{"formula": "rhombohedral ScTlF6", "sg": "R-3, rhombohedral", "case": "under 5 GPa", "xc": "DFT-PBEsol", "mean atomic volume [Å3/atom]": 13}
{"formula": "tetragonal NiVCaAs2", "sg": "I-4m2, tetragonal", "xc": "DFT-PBEsol", "mean atomic volume [Å3/atom]": 18}
{"formula": "rhombohedral Ga2O3", "sg": "R3m, rhombohedral", "case": "-1.5% biaxial strain parallel to (0001)", "xc": "DFT (r2SCAN)", "E(ε) − E(0) [meV/atom]": 8.069, "mean in-plane stress σ_∥ (positive = tensile) [GPa]": -8.219}
{"formula": "Cs4AuCuAs2", "sg": "C2/m", "case": "+1.5% uniaxial strain along [100], other dimensions held", "xc": "DFT (r2SCAN)", "remark": "doubtful", "average ε_∞": 6.257, "orientationally averaged refractive index in the long-wavelength limit": 2.501}
{"formula": "monoclinic Al3InAs4", "sg": "Pm, monoclinic", "xc": "DFT-PBEsol", "directional harmonic mean hole mass ⟨1/m_h*⟩⁻¹ [m_0]": 0.215, "Hill-averaged shear modulus G_H [GPa]": 34.54, "E_VRH [GPa]": 88.56, "isotropic Poisson ratio (VRH)": 0.282, "Vickers hardness predicted by an empirical model [GPa]": 5.215}
{"formula": "wurtzite-derived Mg2PN3", "xc": "hybrid DFT (HSE06)", "calculated band gap [eV]": 5.1, "lab value": "band gap = 5.3 eV (powder, N K-edge X-ray emission and absorption spectroscopy)"}
{"formula": "hexagonal Ru3Sc3BP2", "sg": "P-62m, hexagonal", "xc": "TM", "remark": "doubtful: it includes the strain energy of another functional's geometry", "ΔE_f [eV/atom]": -1.1}
{"formula": "Cu2Ga2Al", "sg": "P-3m1", "xc": "rSCAN", "remark": "doubtful: it includes the strain energy of another functional's geometry", "ΔE_f [eV/atom]": -0.1}
{"formula": "tetragonal TiRb2Cl4Br2", "sg": "I4/mmm, tetragonal", "case": "+0.8% biaxial strain parallel to (001)", "xc": "SCAN0", "calculated band gap [eV]": 4.0}
{"formula": "tetragonal Al3Ga2InP6", "sg": "P-4m2, tetragonal", "case": "under 0.5 GPa", "xc": "sX-LDA", "calculated band gap [eV]": 1.8}
{"formula": "rhombohedral IrHf3Zr2", "sg": "R-3m, rhombohedral", "case": "fixed Zr2Ti3Ir cell", "xc": "DFT-PBEsol", "electron-phonon resistivity at 300 K [micro-ohm cm]": 34}
{"formula": "Ti4HfRu", "sg": "P4/mmm", "xc": "DFT-PBEsol", "wavenumber of the lowest-lying optical phonon at the Brillouin zone centre (negative if imaginary) [cm^-1]": 76.44, "basal-plane resistivity due to electron-phonon scattering at 300 K [micro-ohm cm]": 31.23, "c-axis resistivity due to electron-phonon scattering at 300 K [micro-ohm cm]": 84.21, "e-ph coupling constant": 0.682, "electron mean free path λ (300 K) [nm]": 2.624}